Computed values

When NaSrSb (No. 194) ([1-100] axis strained uniaxially by +1%) is calculated with DFT-LDA, the cell volume per atom is 30.0 Å³ per atom.
We ran MACE-MPA-0 (machine-learned potential) on NbSe2 (No. 88) (remark: doubtful) and found that its cell volume per atom is 23.8 Å³ per atom. When NbSe2 (P-6m2) is measured, the volume is 22.24 Å³/atom (diffraction).
When Mg2Pt10As3P (No. 5) is calculated with r2SCAN meta-GGA, the cell volume per atom is 16.6 Å³ per atom.
When Ni4FeAl5 (No. 123) is calculated with DFT (PBEsol), the cell volume per atom is 11.7 Å³ per atom.
We ran r2SCAN meta-GGA on CsGaCl3 (No. 221) and found that its cell volume per atom is 27.2 Å³ per atom.
We ran r²SCAN+D3(BJ) on HfZr2STe5 (Cm) (+0.5% biaxial strain in the (001) plane) and found that its cell volume per atom is 29.9 Å³ per atom.
When Fe5Pb (No. 123) is calculated with DFT (PBEsol), the cell volume per atom is 13.4 Å³ per atom.
When Co2PtNi3 (No. 156) is calculated with WC, the cell volume per atom is 11.6 Å³ per atom.
When La4Cu4As3P (No. 44) is calculated with r2SCAN meta-GGA, the cell volume per atom is 21.1 Å³ per atom.
We ran HSE06+D3 on CO2 (No. 62) (remark: doubtful: two programs disagree under rVV10) and found that its cell volume per atom is 15.3 Å³ per atom. Experiment gives CO2 (Pa-3) a volume of 14.82 Å³/atom (150 K, diffraction).
We ran rVV10 on HgInTeI (No. 156) (-1.6% biaxial strain parallel to (0001)) and found that its cell volume per atom is 37.1 Å³ per atom.
We ran DFT (PBEsol) on Au5Al2 (No. 15) and found that its cell volume per atom is 16.4 Å³ per atom.